formula  space group  system  experiment  theory  remark  result
Ag3BiO3  #80  point defect v_O  -  r²SCAN, against HSE06's band edges  -  O vacancy donor level below the CBM 1.54 eV; ionisation energy of the defect's deepest level with respect to the closer band edge 1.08 eV; acceptor ionization energy 2.10 eV
rock-salt LuBi  Fm-3m  -  band gap 0 eV (metallic, no gap)  r²SCANh  -  computed energy gap 0.0 eV
NaGeTe2  #2  -  -  r²SCAN+rVV10  -  bulk modulus K 16 GPa
YCuSb2  #129  (112) face  -  r2SCAN  -  work function φ 4.4 eV
TmAgSi  #189  -  -  r2SCAN  4f moments left out  net spin moment 0.0 Bohr magnetons per atom
Sr2ZnMoO6  I4/m  -  -  HSE06 with spin-orbit coupling where it matters, over all directions  -  effective mass of electrons 1.78 m0
ScZn2Ge2  Cmcm  (151) surface  -  r2SCAN  -  r²SCAN ΔE_ads(H) -0.108 eV; r2SCAN-calculated adsorption energy E_ads for CO -0.93 eV; E_ads(H) − E_ads(CO) (r²SCAN) 0.83 eV
Ba8Sr23TiO32  #47  -  -  PBE0  -  calculated density 5.29 g/cm^3; energy relative to competing phases 90 meV/atom
SrNi4O8  #166  (01-18) face  -  r²SCAN+U  -  surface energy γ 0.9 J/m2
PrPdSb2  #129  (112) face  -  r2SCAN  -  work function φ 4.1 eV
AgCuHgGeTe4  I-4  -  -  HSE06  -  computed direct band gap 0.23 eV; computed band gap with SOC 0.00 eV
Mn5Ge3  #193  -  -  r2SCAN  -  volume 14 Å^3/atom